Computed values

| crystal | symmetry | case | theory | remark | result | lab value |
|---|---|---|---|---|---|---|
| A15 V3Ir | Pm-3n | - | revPBE | - | density of states within about 0.2 eV of the Fermi level 0.659 states/eV per atom | - |
| Bi2O2Se | I4/mmm | (001) plane strained biaxially by +0.75% | PW91 | - | mean electron mass 0.16 m_e | unstrained Bi2O2Se (tetragonal anti-ThCr2Si2 type, I4/mmm): electron mass 0.17 m_e (single crystal, in the basal plane, Shubnikov-de Haas) |
| CuPd | Pm-3m | at the lattice parameters of BePd | optB86b-vdW | doubtful | density of states within about 0.2 eV of the Fermi level 0.632 states/eV per atom | - |
| MoRu2 | I4/mmm | - | PW91 | - | density of states within about 0.2 eV of the Fermi level 1.287 states/eV per atom; mean Fermi velocity 4.300 10⁵ m/s | - |
| D022 TaGa3 | - | - | r²SCAN | doubtful | Drude plasma energy (in the basal plane) 2.477 eV | - |
| ZrPtGe | F-43m | - | GGA-PBEsol | - | mean electron mass 1.11 m_e | - |
| CaMg2Bi2 | P-3m1 | - | GGA-PBEsol | - | volume 29.5 Å³/atom | volume 29.76 Å³/atom (diffraction) |
| Ti2CuAl | P4/mmm | - | GGA-PBE | - | volume 15.2 Å³/atom | - |
| VB | Cmcm | on the lattice of NiB | GGA-PBEsol | - | phonon-limited resistivity at 300 K 8.3 μΩ cm | unstrained VB (CrB type, Cmcm): resistivity 35 μΩ cm |
| InCl | Cmcm | - | DFT-LDA | - | hole mass (harmonic mean over directions) 0.256 m_e | - |
| Na4BrF3 | Pm-3m | - | GGA-PBE | - | calculated band gap 4.94 eV | - |
| rock-salt TiC | Fm-3m | - | GFN1-xTB (tight binding) | - | longitudinal speed of sound in a polycrystal 9.523 km/s; transverse speed of sound in a polycrystal 5.262 km/s; elastic Debye temperature 815.7 K | longitudinal speed of sound 10.12 km/s (ceramic, ultrasonic pulse-echo), transverse speed of sound 6.1 km/s (ceramic, 96% dense, pulse-echo ultrasonic), Debye temperature 845 K (calorimetric, per gram-atom basis, average or preferred value, low-temperature heat capacity) |
| LiNbO2 | P63/mmc | -1.5% biaxial strain in the (0001) plane | GGA-PBEsol | - | strain normal to the (0001) plane 0.557 % | - |
| ordered In0.5Ga0.5N | P-4m2 | -2.4% [001] uniaxial strain | GGA-PBEsol | - | volume 13.2 Å³/atom | - |
| NbC | Pm-3m | - | PET-OMat-S (machine-learned potential) | - | volume 13.9 Å³/atom | NbC (Fm-3m): volume 11.16 Å³/atom (diffraction) |
| cubic SrCl2 | - | -3% [111] uniaxial strain | PET-OMat-S (machine-learned potential) | - | energy relative to the unstrained cell 2.181 meV/atom; uniaxial stress, positive in tension -0.800 GPa | - |
| half-Heusler HfNiSi | - | under 4 GPa pressure | HSE | - | calculated band gap 0.96 eV | - |
| cubic ReO3 | - | under 20 GPa pressure | revPBE | - | density of states within about 0.2 eV of the Fermi level 0.200 states/eV per atom; mean Fermi velocity 9.295 10⁵ m/s | - |
| TaRuNiAl | P4mm | - | SCAN | - | resistivity times mean free path, ρλ (in the basal plane) 8.544 10⁻¹⁶ Ω m²; resistivity times mean free path, ρλ (along c) 10.49 10⁻¹⁶ Ω m² | - |
| TaNbN2 | P-6m2 | - | PET-OMat-S (machine-learned potential) | - | bulk modulus 332 GPa | - |
| AuBaAs | P-6m2 | - | MS2 | - | density of states within about 0.2 eV of the Fermi level 0.240 states/eV per atom; mean Fermi velocity 2.711 10⁵ m/s | - |
| SrHgO2 | R-3m | - | GGA-PBE | - | lowest optical phonon at the zone centre (negative if imaginary) 87.76 cm⁻¹ | - |
| CsCl-type CsBr | - | under 4 GPa pressure | GGA-PBE | without LO-TO splitting | top optical phonon 95 cm-1 | CsBr (Pm-3m) at ambient pressure: highest zone-centre phonon 76.39 cm⁻¹ (measured phonon dispersion) |
| zinc-blende CdSe | F-43m | +2.4% biaxial strain in the (111) plane | WC | - | calculated smallest direct gap 0.303 eV | unstrained CdSe (zincblende, F-43m): band gap 1.67 eV |